{"formula": "CdO4Rh2", "sg": "Fd-3m, cubic", "case": "at 300 K", "xc": "r2SCAN", "frequency below which heat is carried (50%) [cm-1]": 62, "frequency below which heat is carried (90%) [cm-1]": 233}
{"formula": "BaLuFe4O7", "sg": "P21", "xc": "r2SCAN+U and HSE06", "remark": "signs depend on the cell's orientation", "piezoelectric stress coefficient (e14) [C/m²]": 0.25, "piezoelectric stress coefficient (e16) [C/m²]": -0.63, "piezoelectric stress coefficient (e21) [C/m²]": -0.50, "piezoelectric stress coefficient (e22) [C/m²]": -0.06, "piezoelectric stress coefficient (e23) [C/m²]": 0.50, "piezoelectric stress coefficient (e25) [C/m²]": 0.46}
{"formula": "BiO6PtTe", "sg": "P-31c, trigonal", "xc": "r2SCAN", "remark": "has imaginary modes", "most imaginary phonon frequency [cm-1]": -273}
{"formula": "Fe6OF11", "sg": "Cm", "xc": "r2SCAN+U and HSE06", "elastic constant (C46) [GPa]": 11.9}
{"formula": "AlCdSbSe", "sg": "R3m, rhombohedral", "case": "hole-type charge carriers", "xc": "r2SCAN + SOC", "remark": "The undoped crystal's own electrons and holes change the coefficient by 10 μV/K or more up to 10¹⁸ per cm³ at 900 K, and the second set's often at heavier doping and lower temperature too. Those values hang on the gap, and on giving electrons and holes the same relaxation time. r2SCAN usually makes a gap too narrow. HSE06 gives these bands a gap of 1.06 eV", "Seebeck coefficient at 600 K (doping 1e+18 per cm³) [μV/K]": 480, "Seebeck coefficient at 600 K (doping 1e+19 per cm³) [μV/K]": 288, "Seebeck coefficient at 600 K (doping 1e+20 per cm³) [μV/K]": 135, "Seebeck coefficient at 600 K (doping 1e+21 per cm³) [μV/K]": 55}
{"formula": "BiInSe2", "sg": "R3m, rhombohedral", "xc": "r2SCAN", "band edge's slope at 300 K (valence edge at a fixed lattice) [meV/K]": -0.07, "band edge's zero point shift (valence edge at a fixed lattice) [meV]": 8, "band edge's shift at 300 K (valence edge at a fixed lattice) [meV]": -12}
{"formula": "La3Cu3Sb4", "sg": "I-43d", "case": "holes", "xc": "r2SCAN + SOC", "remark": "The undoped crystal's own electrons and holes change the coefficient by 10 μV/K or more up to 10¹⁹ per cm³ at 600 K and up to 10²⁰ at 900 K, and the second set's often at heavier doping and lower temperature too. Those values, of which some even have their sign reversed, hang on the gap, and on giving electrons and holes the same relaxation time. r2SCAN usually makes a gap too narrow. HSE06 gives these bands a gap of 0.40 eV", "Seebeck coefficient at 300 K (doping 1e+18 per cm³) [μV/K]": 540, "Seebeck coefficient at 300 K (doping 1e+19 per cm³) [μV/K]": 352, "Seebeck coefficient at 300 K (doping 1e+20 per cm³) [μV/K]": 166, "Seebeck coefficient at 300 K (doping 1e+21 per cm³) [μV/K]": 46}
{"formula": "monoclinic aluminum orthoniobate", "sg": "C2/m, monoclinic", "xc": "r2SCAN", "rms displacement at 298 K (Al, a) [Å]": 0.062, "rms displacement at 298 K (Al, b) [Å]": 0.072, "rms displacement at 298 K (Al, c) [Å]": 0.065, "rms displacement at 298 K (Nb, a) [Å]": 0.058, "rms displacement at 298 K (Nb, b) [Å]": 0.054, "rms displacement at 298 K (Nb, c) [Å]": 0.058}
{"formula": "ThZr2F12", "sg": "C2/m", "xc": "HSE06", "electronic permittivity": 2.45, "refractive index": 1.57, "birefringence": 0.022, "reflectance below the gap": 0.049, "electronic polarisability [Å³ per formula unit]": 16.1}
{"formula": "PdPt3Se8", "sg": "R-3m, rhombohedral", "case": "CB electrons", "xc": "HSE06 + SOC", "Seebeck coefficient at 300 K (doping 1e+18 per cm³) [μV/K]": -102, "Seebeck coefficient at 300 K (doping 1e+19 per cm³) [μV/K]": -158, "Seebeck coefficient at 300 K (doping 1e+20 per cm³) [μV/K]": -81, "Seebeck coefficient at 300 K (doping 1e+21 per cm³) [μV/K]": -23}
{"formula": "AuO", "sg": "C2/c, monoclinic", "xc": "HSE06 + SOC", "undoped carriers of each sign (300 K) [per cm³]": 1.4e+19, "undoped carriers of each sign (600 K) [per cm³]": 7.3e+19, "undoped carriers of each sign (900 K) [per cm³]": 1.6e+20}
{"formula": "AgGaSe3Zn", "sg": "Cm, monoclinic", "xc": "r2SCAN+rVV10", "vibrational free energy (50 K) [meV/atom]": 26, "vibrational free energy (100 K) [meV/atom]": 20, "vibrational free energy (200 K) [meV/atom]": -5, "vibrational free energy (298 K) [meV/atom]": -40, "vibrational free energy (600 K) [meV/atom]": -192, "vibrational free energy (1000 K) [meV/atom]": -454}
{"formula": "double perovskite Ba2CoO6W", "xc": "r2SCAN+U", "mean phonon frequency (Ba) [cm-1]": 111, "mean phonon frequency (Co) [cm-1]": 192, "mean phonon frequency (W) [cm-1]": 196, "mean phonon frequency (O) [cm-1]": 407}
{"formula": "2H-MoS2", "sg": "P63/mmc", "case": "Mo 3d5/2 core level", "xc": "HSE06", "binding energy from the valence band top [eV]": 227.59}
{"formula": "O9Si3SrZr", "sg": "P-6c2, hexagonal", "case": "at 600 K", "xc": "r2SCAN", "lattice thermal conductivity (a) [W/(m K)]": 1.7, "lattice thermal conductivity (b) [W/(m K)]": 1.7, "lattice thermal conductivity (c) [W/(m K)]": 2.3}
{"formula": "O2ScTeY", "sg": "P21/m, monoclinic", "case": "CB electrons", "xc": "HSE06 + SOC", "Seebeck coefficient at 600 K (doping 1e+18 per cm³) [μV/K]": -594, "Seebeck coefficient at 600 K (doping 1e+19 per cm³) [μV/K]": -397, "Seebeck coefficient at 600 K (doping 1e+20 per cm³) [μV/K]": -208, "Seebeck coefficient at 600 K (doping 1e+21 per cm³) [μV/K]": -76}
{"formula": "CoO7P2Sr", "sg": "P21/c, monoclinic", "case": "at 300 K", "xc": "r2SCAN+U", "lattice thermal conductivity (a) [W/(m K)]": 2.9, "lattice thermal conductivity (b) [W/(m K)]": 2.6, "lattice thermal conductivity (c) [W/(m K)]": 2.4}
{"formula": "Ge2O6Si", "sg": "C2/c, monoclinic", "xc": "r2SCAN", "electronic permittivity": 2.49, "ionic permittivity": 2.21, "refractive index": 1.58, "birefringence": 0.038, "reflectance below the gap": 0.050, "electronic polarisability [Å³ per formula unit]": 10.7}
{"formula": "neodymium(III) nitride", "sg": "Fm-3m, cubic", "case": "hole-type charge carriers", "xc": "r2SCAN + SOC", "remark": "The undoped crystal's own electrons and holes change the coefficient by 10 μV/K or more up to 10¹⁹ per cm³ at 300 K, up to 10²⁰ at 600 K and up to 10²⁰ at 900 K, and the second set's often at heavier doping and lower temperature too. Those values, of which some even have their sign reversed, hang on the gap, and on giving electrons and holes the same relaxation time. r2SCAN usually makes a gap too narrow. In the DFT code and without spin-orbit coupling, HSE06 gives these bands a gap of 0.58 eV", "Seebeck coefficient at 600 K (doping 1e+18 per cm³) [μV/K]": -52, "Seebeck coefficient at 600 K (doping 1e+19 per cm³) [μV/K]": 3, "Seebeck coefficient at 600 K (doping 1e+20 per cm³) [μV/K]": 228, "Seebeck coefficient at 600 K (doping 1e+21 per cm³) [μV/K]": 132}
{"formula": "Cs2O7P2Sr", "sg": "C2/c, monoclinic", "xc": "r2SCAN", "volume [Å³/atom]": 17.4, "experiment": "volume 17.33 Å³/atom (diffraction)"}
{"formula": "orthorhombic copper germanium selenide", "sg": "Imm2, orthorhombic", "xc": "r2SCAN", "vibrational free energy (50 K) [meV/atom]": 27, "vibrational free energy (100 K) [meV/atom]": 22, "vibrational free energy (200 K) [meV/atom]": -1, "vibrational free energy (298 K) [meV/atom]": -34, "vibrational free energy (600 K) [meV/atom]": -180, "vibrational free energy (1000 K) [meV/atom]": -434}
{"formula": "SrRh2B2", "sg": "Fddd", "xc": "r2SCAN", "plasma energy (a) [eV]": 2.8, "plasma energy (b) [eV]": 2.4, "plasma energy (c) [eV]": 1.7}
{"formula": "beta-molybdenum digermanide", "sg": "I4/mmm, tetragonal", "xc": "r2SCAN + SOC", "remark": "The undoped crystal's own electrons and holes change the coefficient by 10 μV/K or more up to 10²⁰ per cm³ at 300 K, up to 10²¹ at 600 K and up to 10²¹ at 900 K, and the second set's often at heavier doping and lower temperature too. Those values, of which some even have their sign reversed, hang on the overlap, and on giving electrons and holes the same relaxation time. HSE06 gives these bands no gap", "undoped Seebeck coefficient with scattering by density of states (300 K) [μV/K]": 19, "undoped Seebeck coefficient with scattering by density of states (600 K) [μV/K]": 6, "undoped Seebeck coefficient with scattering by density of states (900 K) [μV/K]": -14}
{"formula": "SSe3Si2", "sg": "Cm, monoclinic", "case": "hole-type charge carriers", "xc": "HSE06 + SOC", "Seebeck coefficient at 900 K (doping 1e+18 per cm³) [μV/K]": 740, "Seebeck coefficient at 900 K (doping 1e+19 per cm³) [μV/K]": 542, "Seebeck coefficient at 900 K (doping 1e+20 per cm³) [μV/K]": 344, "Seebeck coefficient at 900 K (doping 1e+21 per cm³) [μV/K]": 150}